Calculated properties

formula	symmetry	measured	theory	remark	cell volume per atom [Å³/atom]
Mo6SbAs	Pm-3	-	r2SCAN	-	15.8
La2Lu4IrTe2	Amm2	-	PBEsol	-	26.0
tetragonal TiIr<sub>2</sub>Ga	I4/mmm, #139	-	PBEsol	-	14.1
tetragonal Ba<sub>9</sub>Ga<sub>4</sub>	I4/m, #87	-	PBEsol	-	38.5
MoRbPO₅Cl	P4/nmm	-	r2SCAN	-	17.5
ZrBrCl	P21/m	-	r2SCAN+D3(BJ)	-	23.9
monoclinic SnPb<sub>5</sub>SeTe<sub>5</sub>	Pm, #6	-	HSE06	-	33.5
monoclinic Bi<sub>2</sub>Te<sub>2</sub>O	C2/m, #12	-	r2SCAN+D3(BJ)	-	27.7
triclinic Ag<sub>2</sub>SnGeSi<sub>2</sub>P<sub>6</sub>	P1, #1	-	optPBE-vdW	-	21.8
monoclinic CaFeO<sub>2</sub>Cl	C2/m, #12	volume 16.21 Å³/atom (diffraction)	SevenNet-0 (machine-learned potential)	not the ground state	17.0
monoclinic MgGa<sub>2</sub>GeO<sub>6</sub>	C2/c, #15	-	r2SCAN+D3(BJ)	-	11.6
Ag4AlGa3Te8	Cm	-	PBEsol	-	30.2
monoclinic Ag<sub>2</sub>SiS<sub>3</sub>	P2<sub>1</sub>/c, #14	-	HSE06	-	22.0
cubic Cr<sub>4</sub>SnS<sub>8</sub>	F-43m, #216	-	r2SCAN	-	20.0
monoclinic Cs<sub>2</sub>KRbTe<sub>6</sub>	Cm, #8	-	vdW-DF-cx	-	41.3
orthorhombic BaCaSn	Pnma, #62	-	r2SCAN	-	38.1